First-principles data

1. NaOSbSr$_{2}$ [P4/mmm]: r2SCAN meta-GGA volume 25 Å³ per atom
2. HgNa$_{3}$ [P6$_{3}$/mmc]: r2SCAN+rVV10 volume 29 Å³ per atom
3. LaLiO$_{6}$Ti$_{2}$ [R3]: r2SCAN meta-GGA volume 11 Å³ per atom
4. ZnSb2 [Pna21]: r2SCAN+rVV10 volume 31 Å³ per atom
5. CaGe$_{2}$Mg$_{2}$ [I4/mmm]: r2SCAN meta-GGA volume 22 Å³ per atom
6. Hg$_{24}$Pb$_{17}$Se$_{11}$ [Cm]: r2SCAN meta-GGA volume 29 Å³ per atom
7. NaAuPb [Imm2]: r2SCAN meta-GGA volume 26 Å³ per atom
8. GeLi$_{2}$S$_{4}$Sr [I-42m]: r2SCAN meta-GGA volume 21 Å³ per atom [expt.: volume 20.73 Å³/atom (293 K, diffraction)]
9. GaHg$_{2}$Mg$_{3}$ [Pmma]: r2SCAN meta-GGA volume 20 Å³ per atom
10. hexagonal zirconium monophosphide [P6$_{3}$/mmc]: GGA-PBEsol volume 18 Å³ per atom [expt.: ZrP (Fm-3m): volume 18.30 Å³/atom (diffraction)]
11. ThSbN [P4/nmm]: r2SCAN+rVV10 volume 23 Å³ per atom
12. SiZr$_{3}$ [Pnma]: r2SCAN meta-GGA volume 21 Å³ per atom
13. TlPb3Te3I [Pm-3m]: r2SCAN+rVV10 volume 35 Å³ per atom
14. Ca$_{3}$Tl$_{5}$ [Cmcm]: r2SCAN+rVV10 volume 28 Å³ per atom
15. Al$_{3}$CoLiMg [P3m1]: r2SCAN meta-GGA volume 14 Å³ per atom
16. GeLi$_{2}$O$_{4}$Si [Cm]: r2SCAN meta-GGA volume 15 Å³ per atom